Simulation summary

trigonal Ga₆Se₅S [P3m1], uniaxially strained by +2.4% along [1-100], zero transverse strain; DFT-LDA; calculated Eg (direct) 0.553 eV
Nb2GeC MAX phase [P63/mmc]; GGA-PBEsol; electronic DOS in a window of about ±0.2 eV centered on the Fermi energy 0.387 states/eV per atom
monoclinic Rb₅HBr₃F [Cm]; SevenNet-l3i5 (machine-learned potential); atomic volume 37.8 Å3/atom
rhombohedral zinc silicon arsenide (ZnSiAs₂) [R3m]; HSE12; calculated band gap 0.00 eV; vs measured: ZnSiAs2 (I-42d): band gap 1.7 eV